Cr1 Na2 O4 in Cmcm, orthorhombic; r2SCAN+U; computed direct band gap: 3.12 eV
Bi1 Lu1 Se3 in R3m, rhombohedral; DFT-HSE06; computed direct band gap: 1.55 eV
Co2 O5 Sr2 in Amm2, orthorhombic; DFT-HSE06; computed direct band gap: 2.08 eV; ρ$_{calc}$: 5.23 g/cm3
K1 O3 Pa1 in Pm-3m, cubic; DFT-HSE06; computed direct band gap: 5.36 eV
Ga11 Ge7 Hg7 P25 in P1, triclinic; DFT-HSE06; computed direct band gap: 1.42 eV
alpha-Cs2MoO4 in Pnma; r2SCANh; computed direct band gap: 6.03 eV; ρ$_{calc}$: 4.37 g/cm3; energy relative to competing phases: -168 meV atom⁻¹; vs experimental value: density 4.38 g/cm³ (orthorhombic, 298 K)
Be2 Mg1 P2 in P-3m1, trigonal; DFT-HSE06; computed direct band gap: 3.53 eV; ρ$_{calc}$: 2.44 g/cm3; energy relative to competing phases: -87 meV atom⁻¹
Ba1 Bi1 K1 O6 Te1 in P4/nmm, tetragonal; DFT-HSE06; computed direct band gap: 3.73 eV; ρ$_{calc}$: 6.67 g/cm3; energy relative to competing phases: 0 meV atom⁻¹
NaSiB3 in R-3m; DFT-PBE; computed direct band gap: 2.76 eV
Al7 Cs3 O12 in R3m, rhombohedral; DFT-r2SCAN; computed direct band gap: 2.22 eV
B3 H13 Mg2 in R32, rhombohedral; DFT-PBE; computed direct band gap: 5.95 eV
NaFeO2 in R3; r2SCAN+U; computed direct band gap: 3.16 eV
Co2 Cu1 Na1 O4 in P-3m1, trigonal; DFT-r2SCAN; computed direct band gap: 1.69 eV
Al1 F6 Na3 in Fm-3m, cubic; r2SCAN0; computed direct band gap: 9.76 eV; ρ$_{calc}$: 2.92 g/cm3; energy relative to competing phases: 70 meV atom⁻¹; vs experimental value: density 2.77 g/cm³ (cubic, high-temperature cubic form, X-ray)
Be2 N2 Zn1 in P-3m1, trigonal; DFT-HSE06; computed direct band gap: 5.11 eV; ρ$_{calc}$: 4.85 g/cm3; energy relative to competing phases: 102 meV atom⁻¹
Se2 W1 in R3m, rhombohedral; DFT-HSE06; computed direct band gap: 1.99 eV; vs experimental value: Se2 W1 (P63/mmc): smallest direct gap 1.69 eV (0 K, reflectance of the A exciton)
Au1 Hg1 I1 S1 in Pbcm, orthorhombic; DFT-HSE06; computed direct band gap: 2.81 eV
ZnBr2 in P63mc; DFT-HSE06; computed direct band gap: 4.61 eV
BaHPO$_4$·H$_2$O in P1, triclinic; DFT-HSE06; computed direct band gap: 7.29 eV
Br1 N1 O2 in Pnma, orthorhombic; HSE06+D3; computed direct band gap: 4.12 eV; ρ$_{calc}$: 2.63 g/cm3
Ba2ScNbO6 in R-3m; DFT-HSE06; computed direct band gap: 3.78 eV
Cs2 N8 in Imm2, orthorhombic; DFT-HSE06; computed direct band gap: 4.63 eV; ρ$_{calc}$: 3.07 g/cm3; energy relative to competing phases: 60 meV atom⁻¹
Ba2 N3 Nb1 in Cmc2$_1$, orthorhombic; DFT-r2SCAN; computed direct band gap: 1.88 eV
Cr4 Mn1 S8 V1 in C2/m, monoclinic; DFT-r2SCAN; computed direct band gap: 0.62 eV
CsEuCl3 in Pnma; r2SCAN+rVV10; computed direct band gap: 1.31 eV; vs experimental value: CsEuCl3 (P4/mbm): optical gap 2.91 eV (powder, diffuse reflectance)
Ba2 O3 Tl2 in R-3m, rhombohedral; DFT-HSE06; computed direct band gap: 2.92 eV
Cu1 Na1 O1 in P4/mmm, tetragonal; DFT-HSE06; computed direct band gap: 2.77 eV
As2 Ca1 Ga2 in R-3m, rhombohedral; DFT-HSE06; computed direct band gap: 0.46 eV
Ba3 Er4 O9 in R3, rhombohedral; DFT-PBE (remark: 4f levels left out); computed direct band gap: 3.64 eV
Cs2 Li1 Rb1 S2 in P2$_1$/m, monoclinic; DFT-HSE06; computed direct band gap: 3.12 eV
MgZnTe2 in I-42d; DFT-HSE06; computed direct band gap: 2.72 eV
F3 Li2 Na1 in Cmc2$_1$, orthorhombic; DFT-HSE06; computed direct band gap: 8.78 eV; ρ$_{calc}$: 2.24 g/cm3; energy relative to competing phases: 22 meV atom⁻¹